{"compound": "TiRh2", "space_group": "Cmmm", "method": "DFT (r2SCAN)", "density [g cm⁻³]": 9.87, "formation energy ΔEcp relative to the most competing phases [meV atom⁻¹]": 28, "cohesive energy per atom [eV/atom]": 5.95, "D(EF) [per eV per atom]": 0.67}
{"compound": "sigma-phase Nb2Al", "method": "r2SCAN+rVV10", "bulk elastic modulus [GPa]": 170}
{"compound": "orthorhombic Ca3Al2Ge3", "space_group": "Pnma", "method": "DFT (r2SCAN)", "density [g cm⁻³]": 3.57, "formation energy ΔEcp relative to the most competing phases [meV atom⁻¹]": -10, "cohesive energy per atom [eV/atom]": 3.76, "D(EF) [per eV per atom]": 0.03}
{"compound": "Pb5Zr5O14", "space_group": "P1", "system": "(012) surface", "method": "r2SCAN+U+rVV10", "remark": "perhaps lowered by a distortion", "E_surf [J m-2]": 1.0}
{"compound": "rhombohedral CdGaSbS", "space_group": "R3m", "method": "r2SCAN+rVV10", "heat of formation [eV/atom]": -0.5}
{"compound": "rhombohedral ordered ZnSe0.2S0.8", "space_group": "R3m", "method": "r2SCAN+rVV10", "heat of formation [eV/atom]": -0.9}
{"compound": "monoclinic Na12Co4(CO3)4(PO4)3(SO4)", "space_group": "Cm", "method": "r2SCAN+U", "bulk elastic modulus [GPa]": 63}
{"compound": "FeNbSe3", "space_group": "P-31c", "method": "r2SCAN+rVV10", "mean atomic volume [A^3/atom]": 20}
{"compound": "AgCuZnGeTe4", "space_group": "I-4", "method": "r2SCAN+rVV10", "heat of formation [eV/atom]": -0.2}
{"compound": "cubic Rb2SiF6", "space_group": "Fm-3m", "method": "r2SCAN+rVV10", "electron effective mass [m₀]": 0.54}
{"compound": "CaRu2GeN", "space_group": "Cmcm", "method": "DFT (r2SCAN)", "mean atomic volume [A^3/atom]": 15}
{"compound": "rhombohedral AgBiS2", "space_group": "R-3m", "method": "r2SCAN+D4", "mean atomic volume [A^3/atom]": 22, "expt.": "AgBiS2 (P-3m1): volume 22.79 Å³/atom (diffraction)"}